Task: estimate the hybrid DFT (HSE06) result for TlAlO3 (Pnma).
Answer: volume 10 Å³ per atom

Q: What does r2SCAN+rVV10 give for Cs₃Ag₃C₁₆Cl₆ (Pm)?
A: The volume is 18 Å³ per atom.

Q: What does DFT (r2SCAN) give for NaSbTe2 (Cc)?
A: The volume is 34 Å³ per atom.

As measured, Cs2NaAl3F12 (R-3m) has a volume of 14.44 Å³/atom (diffraction).
Q: What does DFT (r2SCAN) give for Cs2NaAl3F12 (R-3m)?
A: The volume is 14 Å³ per atom.

Task: estimate the r2SCAN+U+rVV10 result for MnVF₈ (C2/m).
Answer: volume 12 Å³ per atom

Task: estimate the DFT-PBE result for vacancy-ordered double perovskite Cs₂PdI₆.
Answer: volume 45 Å³ per atom

Experimentally, SiO2 (P3221) has a volume of 12.55 Å³/atom (diffraction).
Task: estimate the DFT (r2SCAN) result for SiO₂ (R3̄).
Answer: volume 18 Å³ per atom

Q: What does r2SCAN+rVV10 give for Ti₂TaMo (F4̄3m) (non-spin-polarized)?
A: The volume is 17 Å³ per atom.

Q: What does r2SCAN+U give for Ba₆Cr₅SiO₁₆ (Pmn2₁)?
A: The volume is 14 Å³ per atom.

Q: What does DFT (r2SCAN) give for LaNiRuSi₂ (I4̄m2)?
A: The volume is 17 Å³ per atom.

Task: estimate the DFT (r2SCAN) result for SrMg₂N₂ (P3̄m1).
Answer: volume 14 Å³ per atom

Task: estimate the r2SCANh result for BaAl2GeS6 (P1).
Answer: volume 23 Å³ per atom

Experiment gives YTaO4 (P2/c) a volume of 12.22 Å³/atom (diffraction).
Task: estimate the DFT (r2SCAN) result for M-type YTaO₄.
Answer: volume 12 Å³ per atom

Task: estimate the r2SCAN+rVV10 result for BaMnS₂ (P4/nmm).
Answer: volume 24 Å³ per atom

Q: What does DFT (r2SCAN) give for CuCd₂GaTe₄ (I4̄2m)?
A: The volume is 31 Å³ per atom.

Task: estimate the DFT (r2SCAN) result for AgBiO₂ (C2/c).
Answer: volume 18 Å³ per atom

Q: What does DFT-PBE give for Hf₃Fe₂IrSb₃ (Imm2)?
A: The volume is 20 Å³ per atom.

In experiments on LiH3O2 (C2/m), the volume is 7.59 Å³/atom (diffraction).
Task: estimate the DFT (r2SCAN) result for LiOH·H2O (Amm2).
Answer: volume 8 Å³ per atom

Q: What does DFT-PBE give for cubic SrFeO₃?
A: The volume is 11 Å³ per atom.

Task: estimate the DFT (r2SCAN) result for CeYNi₂P₂ (P3̄m1).
Answer: volume 17 Å³ per atom

Task: estimate the r2SCAN+rVV10 result for CsMgP (P4/nmm).
Answer: volume 28 Å³ per atom

Q: What does r2SCAN+rVV10 give for Ba₂BiNbN₂ (P2₁/m)?
A: The volume is 26 Å³ per atom.

Task: estimate the DFT (r2SCAN) result for Rb₂Au₂ZnAs₂ (C2/m).
Answer: volume 34 Å³ per atom

Experimentally, OsP2 (Pnnm) has a volume of 14.64 Å³/atom (diffraction).
Task: estimate the DFT-PBE result for marcasite-type OsP₂.
Answer: volume 15 Å³ per atom